Computed values

compound & space group & case & functional & result & measured \\
\hline
GeSi2 & Cm, monoclinic & +1.6% uniaxial strain along [010], other dimensions held & Tersoff (force field) & E_strained − E_unstrained 2.500 meV/atom; tension-positive uniaxial stress 2.178 GPa & - \\
Cu3AgI4 & P-43m & - & DFT (LDA) & V/N 28 A^3/atom & - \\
calcium hydride bromide & P4/nmm, tetragonal & +1% biaxial strain in the (001) plane & r2SCAN+D3(BJ) & V/N 19 A^3/atom & unstrained CaHBr (P4/nmm): volume 19.62 Å³/atom (diffraction) \\
potassium tetrachloropalladate & P4/mmm, tetragonal & +0.75% biaxial strain in the (001) plane & DFT (r2SCAN) & unit-cell parameter a 7.115 angstrom; cell parameter along the c axis 4.061 angstrom; crystallographic density D_x 2.637 g cm⁻³; average nearest-neighbor distance ⟨d_NN⟩ 2.582 angstrom; shortest Pd–neighbor distance in the first coordination shell 2.319 angstrom; longest Pd bond length in the first coordination shell 2.319 angstrom & unstrained K2PdCl4 (H1_5 type, P4/mmm): a = 7.05, c = 4.11 Å; unstrained K2PdCl4 (P4/mmm): density 2.67 g/cm³ (flotation) \\
Tl3FeF6 & Fm-3m, cubic & - & PBE+U & V/N 20 A^3/atom & - \\
LaNiGa2 & Cmmm & +2.4% uniaxial strain along [010] & DFT-PBE & V/N 20 A^3/atom & - \\
Ca4AuMnO6 & Cmcm, orthorhombic & - & PBE+U & magnetization M 0.3 Bohr magnetons per atom & - \\
Tl3AsSe3 & R3m & +2% biaxial strain in the (10-10) plane & GW (G0W0@PBE) & theoretical E_g 1.5 eV & unstrained Tl3AsSe3 (R3m): band gap 1.3 eV \\
Bi7Sb & R3m & +1% uniaxial strain along [0001] & DFT (r2SCAN) & E_strained − E_unstrained 0.220 meV/atom; tension-positive uniaxial stress 0.215 GPa & - \\
Cs2RbPb3I9 & P-3m1, trigonal & - & DFT-PBE & E_f -1.1 eV/atom & - \\
In3GaAs3P & Amm2, orthorhombic & - & MACE-MPA-0 (machine-learned potential) & V/N 27 A^3/atom & - \\
Cr3FeSi4 & R3, rhombohedral & +1.2% biaxial strain in the (0001) plane & DFT-PBE & lattice strain Δd/d_0 of the (0001) planes -0.795 % & - \\
TaAlN & P4/nmm, tetragonal & - & DFT-PBE & DOS near E_F (about ±0.2 eV) 0.380 states/eV per atom & - \\
hafnium disilicide & Fddd, orthorhombic & - & DFT-PBE & min. optical phonon freq. at Γ (imag. as negative) 124.6 cm⁻¹ & - \\
Ga5AlSb6 & C222 & -3% biaxial strain in the (001) plane & RPBE & theoretical minimum direct band gap 0.211 eV & - \\
BiSbSe3 & - & isolated sheet, +0.75% biaxial strain in its plane & DFT-PBEsol & min. optical phonon freq. at Γ (imag. as negative) 44.78 cm⁻¹ & - \\